Calculated properties

Crystal	Symmetry	System	expt.	Method	Remark	Result
HgZnGaSb2	P2/m	at 2 GPa	-	PBE	-	lattice parameter along the a axis 4.339 Å; lattice parameter b 4.172 Å; lattice parameter c 7.278 Å; crystal density 7.587 g/cm³; ⟨dNN⟩ 2.839 Å; min. Ga–1NN distance 3.010 Å
PtRuNi2Si4	Pm, no. 6	-	-	vdW-DF2	-	DOS within ~0.2 eV of EF 0.347 states/eV per atom
Mo2CrN3	Cmc21, no. 36	ε_biax = +1.2% in the (001) plane	-	LDA	-	DOS within ~0.4 eV of EF 0.635 states/eV per atom
In3NTe3	P-62m, no. 189	-	-	PET-OMat-S (machine-learned potential)	without LO-TO splitting	highest optical phonon frequency at Γ 520 cm-1
HgGa2S4	Ama2, no. 40	-	-	PBEsol	doubtful	⟨dNN⟩ 2.305 Å
pyrochlore AgTaO3	-	ε_biax = +1.2% in the (110) plane	unstrained AgTaO3 (R3c): volume = 12.10 Å³/atom (diffraction)	PBE	-	mean atomic volume 14.8 Å3/atom
zinc blende SnC	-	-	-	HSE06	doubtful: the k-points may have missed a band edge, or a crossing of bands	calculated energy band gap 2.11 eV
Y2ScAlO6	P4/mmm, no. 123	in the Bi2ScAlO6 lattice	-	PBE	-	CBM effective mass 0.53 m0
Ta6BSi2	P-62m, no. 189	-	-	SevenNet-l3i5 (machine-learned potential)	-	lowest Γ-point phonon frequency excluding acoustic modes (imaginary reported as negative) 86.31 cm-1
Sr2GaTaO6	I4/m, no. 87	-	volume = 12.27 Å³/atom (298 K, diffraction)	SevenNet-l3i5+D3(BJ) (machine-learned potential)	-	mean atomic volume 12.4 Å3/atom
Pb3Si3N8	C2, no. 5	-	-	PBEsol	doubtful	DOS within ~0.4 eV of EF 0.047 states/eV per atom
Mn2GaAl2Pb	P4mm, no. 99	-	-	LDA	-	DOS within ~0.2 eV of EF 0.403 states/eV per atom; spin polarisation near the Fermi level -18.95 %; largest on-site spin moment 2.045 Bohr magnetons